Computed values

## AsB3O6 [C2, No. 5]
r2SCAN results
Debye temperature from elastic constants: 531.8 K

## RbKS [P4/nmm, No. 129]
PBEsol results
Debye temperature from elastic constants: 182.7 K

## Sn3Ge2 [Imm2]
GFN1-xTB (tight binding) results
Debye temperature from elastic constants: 195.9 K

## HfW3B4 [Pmm2, No. 25]
PBEsol results
Debye temperature from elastic constants: 548.5 K

## ordered In0.5Ga0.5F3 [R-3, No. 148]
PBEsol results
Debye temperature from elastic constants: 348.6 K

## TiIrGe [P-6m2, No. 187]
HSE06 results
Debye temperature from elastic constants: 373.0 K
experiment: TiIrGe (Pnma): Debye temperature = 399 K (polycrystal, calorimetric, T^3 term of low-temperature specific heat)

## InGaSe3 [Cc]
PBEsol results
Debye temperature from elastic constants: 195.2 K

## CaPd2Pt2Ag [Imm2, No. 44]
r2SCAN results
Debye temperature from elastic constants: 282.3 K